Calculated properties

compound  space group  system  functional  remark  result  experiment
Sr2MnS3  Pnma  -  r2SCAN+rVV10  -  theoretical density 3.81 g/cm^3; energy above the convex hull of competing phases 12 meV/atom; cohesive energy 4.78 eV per atom  -
(01-12)-oriented TaCo3Ga2 surface  P-3m1  -  DFT-r2SCAN  -  surface energy per unit area 2.10 J/m2  -
(211)-oriented LiYB12 surface  Fm-3m  -  DFT-r2SCAN  -  surface energy per unit area 2.22 J/m2  -
L10 NiPt  -  -  DFT-r2SCAN  -  E_form -0.13 eV per atom  Pt0.5Ni0.5 (alloy, Fm-3m): formation enthalpy = -9.264 kJ/mol, or -0.09601 eV/atom (298 K, solid solution, from solid Pt and Ni)
RaSr2O3  P-3m1  -  DFT-r2SCAN  -  E_form -2.78 eV per atom  -
NiRh3O6  P2/m  -  r2SCAN, with independent particles  -  thin-film extinction coefficient (k) at λ = 365 nm 1.82; film n at 365 nm 2.86  -
(11-20)-oriented Ir2Ge3 surface  R-3c  -  DFT-r2SCAN  -  surface energy per unit area 1.21 J/m2  -
Ag4SiO4  P42/n  -  DFT-r2SCAN  -  E_form -1.12 eV per atom  -
NaGaTe2  I4/mcm  -  r2SCAN+rVV10  -  atomic volume 28.4 Å³ per atom  -
ordered ZnSn0.5Ge0.5P2  I-4  -  DFT-HSE06  -  calculated E_gap 1.88 eV  -
ordered In1.5Ga0.5O3  Ia-3  -  r2SCAN+rVV10  -  net magnetic moment μ 0.00 Bohr magnetons per atom  -
marokite (CaMn2O4)  -  -  r2SCAN+U  -  maximum atomic magnetic moment μ_max 3.30 Bohr magnetons; μ0M 0.00 T; energy gain of the FM state over the most stable alternative spin configuration -33 meV per magnetic atom  ordered moment = 3.6 μB (orthorhombic, for Mn, 4.2 K)
CuInW2O8  C2/c  -  DFT-r2SCAN  -  ion-clamped dielectric constant (r²SCAN) 7.68  -
Hf3AlC2 MAX phase  P63/mmc  -  r2SCAN+rVV10  -  width of the energy window where the principal components of Re ε differ in sign 0.00 eV; chroma 1; lightness in CIE L*a*b* colour space 73; a* (redness/greenness) 0.00; colour coordinate b* 1; plasma energy (minimum over polarisation directions) 1.89 eV  -
ordered Mg0.2Zn0.8Se  P3m1  -  DFT-HSE06  -  E_form -0.97 eV per atom  -
gurimite (Ba3V2O8)  -  -  r2SCAN+rVV10  -  atomic volume 15.6 Å³ per atom  volume = 15.70 Å³/atom (diffraction)
(10-14)-oriented Y2NiP2 surface  P63/mmc  non-spin-polarized  DFT-r2SCAN  -  WF 3.58 eV  -
MgHfN2  I41/amd  (100) surface  r2SCAN+rVV10  -  ionization potential 4.18 eV  -
Ca2MnTiO5  Ima2  -  derived from Berry phases for the Born charges (r2SCAN+U)  -  largest principal Born effective charge of Ti 6.41 e  -
MgSc2O4  Fd-3m  -  DFT-r2SCAN  -  low-frequency dielectric constant 13.9  -
A15 Zr3Au  Pm-3n  -  DFT-r2SCAN  -  theoretical density 9.36 g/cm^3; energy above the convex hull of competing phases -33 meV/atom; cohesive energy 5.48 eV per atom; D(EF) 0.93 per eV per atom  -
Ti3Ga3C  Fd-3m  -  DFT-r2SCAN  -  E_form -0.58 eV per atom  -
Ba2SnS4  P21/c  -  DFT-r2SCAN  -  incompressibility 35 GPa  -
ScHf2N2  Immm  -  DFT-r2SCAN  -  shear modulus 113 GPa; tensile modulus 281 GPa  -
Mg3Cr2O7  Cmc21  temperature: 300  DFT-HSE06  without scattering by spins  largest principal value of the lattice thermal conductivity tensor at 300 K (HSE06, phonon BTE) 4.87 W/m-K; isotropic average of κl at 300 K in the absence of isotopic disorder (HSE06 Boltzmann transport calculation) 4.52 W/m-K; lattice contribution to the a-axis thermal conductivity at 300 K (HSE06 + BTE) 3.87 W/m-K; lattice contribution to the thermal conductivity along b at 300 K (Boltzmann transport, HSE06 hybrid functional) 4.87 W/m-K; HSE06 κph(300 K) along the crystallographic c axis from the Peierls–Boltzmann equation 4.76 W/m-K  -
CuGa2AsTe2  I-4m2  -  DFT-HSE06  -  calculated E_gap 0.94 eV  -
CuMgP2O7  P21/c  -  r2SCAN+U  -  incompressibility 130 GPa  -
Rb2AgScBr6  Fm-3m  -  DFT-HSE06  -  ω_max(Γ) in HSE06 without LO-TO splitting 232 1/cm  -
paraelectric SbSI  -  -  r2SCAN+D4  -  E_form -0.37 eV per atom  SbSI (phase not stated): formation enthalpy = -25.4 kcal/mol (vapour pressure measurement)
ordered Mg0.5Zn0.5O  P3m1  -  Boltzmann equation in r2SCAN  -  relative coherence contribution to the lattice thermal conductivity at 300 K (BTE, r2SCAN) 0.00 %; r2SCAN anisotropy ratio (max/min) of the lattice thermal conductivity κL at 300 K 1.42; lattice thermal conductivity along the least conductive direction at 300 K (r2SCAN) 36.08 W/m-K; mean fractional phonon linewidth ⟨Γ/ω⟩ at T = 300 K from r²SCAN 0.9 %; directionally averaged lattice thermal conductivity κL at 300 K from the r2SCAN phonon BTE 46.24 W/m-K  -
(40-1)-oriented Pd5Te2 surface  C2/m  -  r2SCAN+rVV10  -  WF 4.79 eV  -
CdGa4Sb4S  R3m  -  DFT-HSE06  -  calculated Eg (direct) 0.71 eV  -